L12 Ni3Sn by OFR2 => formation energy -0.18 eV/atom [measured: Ni3Sn (MgCd3 type, P63/mmc): formation enthalpy = -24.6 kcal/mol (298 K)]
HgSb2Se2Cl2 (C2/m), +1.6% biaxial strain in the (001) plane by optB88-vdW => energy relative to the unstrained cell 1.911 meV/atom, mean in-plane stress, positive in tension 0.671 GPa
CuIn2AsSe2 (I-4m2), +3% (001) biaxial strain, out-of-plane dimension fixed by MACE-MPA-0 (machine-learned potential) => lowest optical phonon at the zone centre (negative if imaginary) 50.68 cm⁻¹
FeCo2InGa3 (C2/m) by r2SCAN (remark: doubtful) => density 8.205 g/cm³, mean distance to the nearest neighbour 2.480 Å, lattice constant a 5.914 Å, lattice constant b 8.349 Å, lattice constant c 4.934 Å, β of the conventional cell 124.2 °
ZrNbN2 (P4/mmm), strained +2.25% in shear between [110] and [001] by HSE06 (remark: without LO-TO splitting) => highest zone-center phonon 537 cm-1
Sr2InBiO6 (C2/m) by r2SCAN => electron effective mass 0.40 m_e
Rb3PSe4 (I-43m) by PBEsol => volume 33.7 Å³/atom
BeHgZnS3 (Imm2) by r2SCAN (remark: without LO-TO splitting) => highest zone-center phonon 540 cm-1
Cs3KAu4 (Pm-3m) by PBEsol => volume 43.3 Å³/atom
ZrMoN2 (P-6) by PBEsol (remark: without LO-TO splitting) => highest zone-center phonon 691 cm-1
NbVPt8 (Cmmm), on the lattice of NbVAu8 by r2SCAN => lowest optical phonon at the zone centre (negative if imaginary) 28.71 cm⁻¹
InSnBr3 (C2/m) by PET-MAD-S 1.6 (machine-learned potential) => shear modulus (Hill average) 4.27 GPa, Young's modulus (Hill average) 11.29 GPa, highest zone-centre vibration of the computed cell 166.6 cm⁻¹, Poisson's ratio (Hill average) 0.322, longitudinal speed of sound in a polycrystal 1.940 km/s, transverse speed of sound in a polycrystal 0.994 km/s
BeCd2Hg2Te5 (P1) by r2SCAN => hole mass (harmonic mean over directions) 0.173 m_e, highest zone-centre vibration of the computed cell 402.5 cm⁻¹, energy of mixing from BeCd4Te5 and BeHg4Te5 in the I-4 structure 1.975 meV/atom
Zr2PdZn (P4/mmm) by rev-vdW-DF2 => density of states within about 0.2 eV of the Fermi level 0.818 states/eV per atom, mean Fermi velocity 3.428 10⁵ m/s
SrB2PtO6 (R-3), at a pressure of 8 GPa by HLE16 => mean electronic relative permittivity 4.356, long-wavelength refractive index (mean over directions) 2.087, birefringence (extraordinary less ordinary index) -0.508
LaScPt2Ge2 (P-3m1) by rev-vdW-DF2 => density of states within about 0.2 eV of the Fermi level 0.386 states/eV per atom
ScSeF (P6_3/mmc) by PBEsol => elastic Debye temperature 432.1 K
BaSrPt2Ga2Sn4 (Amm2) by HSE12s => calculated band gap 0.00 eV
CdGaSbTe (R3m), +0.75% (0001) biaxial strain by r2SCAN => energy relative to the unstrained cell 1.004 meV/atom, mean in-plane stress, positive in tension 0.666 GPa
BeGaAlSe4 (I-4), +1.6% (001) biaxial strain by PET-OMAD-S (machine-learned potential) => lowest optical phonon at the zone centre (negative if imaginary) 89.27 cm⁻¹
Li2Ca4PNSe2 (I4/mmm) by RPA@r2SCAN (remark: doubtful: the cell and its end members may not have kept one structure) => energy of mixing from LiCa2NSe and LiCa2PSe in the P4/mmm structure -16.98 meV/atom
FeCo2AlC (P4/mmm) by WC => density of states within about 0.2 eV of the Fermi level 0.731 states/eV per atom, spin polarisation near the Fermi level -36.92 %, largest spin moment on one atom 0.598 μB
Zr5Mo2 (I4/mmm) by r2SCAN => density of states within about 0.2 eV of the Fermi level 1.471 states/eV per atom
KCuC2 (C2/m) by r2SCAN+D4 => volume 21.9 Å³/atom [measured: KCuC2 (P42/mmc): volume = 22.92 Å³/atom (diffraction)]